DFT results

According to rev-vdW-DF2, ZrTaSe3Te in P3m1, trigonal has a calculated band-gap energy of 0.00 eV. According to HSE06 hybrid DFT, Tl3AlGa2S3Se3 in Cm has a calculated band-gap energy of 0.93 eV. According to RPBE, eta-Hf3N2 has a calculated band-gap energy of 0.00 eV. According to DFT-LDA, InGa5P3As3 in Cm (-1.5% biaxial strain in the (001) plane) has a calculated band-gap energy of 0.60 eV. At the DFT-LDA level, Bi2Mg2O7 in C2/m, monoclinic shows a calculated band-gap energy of 0.51 eV. According to GW (G₀W₀@PBEsol), AlBN2 in P-6m2, hexagonal (under 8 GPa) has a calculated band-gap energy of 2.94 eV. At the GW (G₀W₀@PBE) level, epsilon-indium monoselenide in P-6m2, hexagonal shows a calculated band-gap energy of 0.88 eV. Measurements on InSe (P-6m2) find a band gap of 1.31 eV (4 K, near-band-edge photoluminescence peak). According to PBE+D3(BJ), ZnMg3O4 in Pm-3m, cubic has a calculated band-gap energy of 2.35 eV.